Computed values

In experiments on Li3PO4 (Pmn21), the formation enthalpy is -2096 kJ/mol, or -2.715 eV/atom (powder, 298.15 K, evaluated thermochemical data). When β-lithium phosphate is calculated with r²SCAN, the E_f is -2.6 eV/atom.
When Mo3V [Fm-3m, #225] is calculated with r²SCAN+DMFT at 600 K with a fixed double counting, the minimum of the magnetic-ion character at the VBM and at the CBM (DMFT, 0 if gapless or if the gap is set by a wide band) is 0.00 %.